First-principles data

r2SCAN gives EuPd2Sn2 in P4/nmm a largest site-resolved magnetic moment of 6.86 μ_B, a magnetisation μ0M of 0.00 T, an abs((N_↑ − N_↓)/(N_↑ + N_↓)) at EF of 0.0 % and a ferromagnetic stabilization energy relative to the lowest competing magnetic order of -5 meV per magnetic atom.
PBE gives CeScOs2Si4 in Immm a cell volume per atom of 17.5 A^3/atom.
PBE predicts that LaB3O6 in R3 has a modulus of rigidity (G) of 94 GPa and a Young's modulus E of 234 GPa.
PBE predicts that Rb2CuSb in Cmcm has a net spin moment of 0.00 μB/atom.
r²SCAN+U predicts that CaUMoO6 in P-1 has a cell volume per atom of 12.9 A^3/atom.
r²SCANh gives ZrNbO3N in P21 a theoretical energy gap of 3.60 eV.
r²SCAN+U gives NiAlCrO4 in P4122 an αV/3 (r2SCAN+U, full QHA, 300 K) of 4.9 ppm/K and a degree of cancellation of the positive thermal expansivity contribution by negative-γ phonon modes at T = 300 K (Hubbard-corrected r2SCAN) of 0.0 %.
r2SCAN predicts that Ni6Ge2P in I4/mmm has a density of 7.69 g cm⁻³, a signed distance to the hull of all other phases (positive above) of 104 meV per atom, a cohesive energy (E_coh) of 4.62 eV/atom and a N(EF) of 0.43 per eV per atom.
r²SCAN+U predicts that FeSnF6 in P-1 has a cell volume per atom of 13.7 A^3/atom. As measured, FeSnF6 (R-3) has a volume of 14.09 Å³/atom (diffraction).
r2SCAN predicts that ScP5 in P21/m has a cell volume per atom of 18.7 A^3/atom.
PBE predicts that Sc3Hf in Pm-3m has a theoretical energy gap of 0.00 eV.
PBE predicts that FeNiB2 in Pmc21 has a bulk modulus of 291 GPa.
r²SCAN+U gives K3MoSbF5 in P-1 a largest site-resolved magnetic moment of 1.68 μ_B, a magnetisation μ0M of 0.00 T and a ferromagnetic stabilization energy relative to the lowest competing magnetic order of -48 meV per magnetic atom.
r²SCAN+rVV10 gives CsNaLa2O4 in P21/m a density of 5.50 g cm⁻³ and a cohesive energy (E_coh) of 5.55 eV/atom.
r2SCAN gives MgV2O5 in Cmcm a magnitude of the largest tight-binding hopping matrix element of the frontier d bands of 0.101 eV, a spread of the on-site energies of the frontier d orbitals of 0.00 eV, a bandwidth W of the frontier d band of 1.05 eV and a number of dimensions spanned by the strong hopping paths of 2.
r²SCANh gives NaSc2NbO6 in R3 an enthalpy of formation of -3.30 eV/atom.
r²SCAN+U, with Eu²⁺ and U = 5 eV predicts that Li2BaEuF6 in Fm-3m has a lowest empty 4f level in r2SCAN+U of 14.3 eV and a top of the occupied 4f states (r2SCAN+U) of 3.2 eV.
r²SCAN+rVV10 predicts that Rb2PdP2 in Cmcm has a net spin moment of 0.00 μB/atom.
r²SCAN+rVV10 gives BaSi2O2N2 in Cmc21 an enthalpy of formation of -2.35 eV/atom.
r²SCAN+rVV10 predicts that Ba3Pb4Te5Se2 in R3m has a net spin moment of 0.00 μB/atom.
PBE predicts that EuIrAl4Si2 in P4/mmm has a bulk modulus of 96 GPa.
r2SCAN predicts that K2AgCuO4 in Immm has a modulus of rigidity (G) of 17 GPa and a Young's modulus E of 43 GPa.
r²SCAN+D4 gives S2O3Cl4 in P-1 an enthalpy of formation of -0.71 eV/atom.
r2SCAN predicts that K2PdSb2 in Cmcm has a cell volume per atom of 31.4 A^3/atom.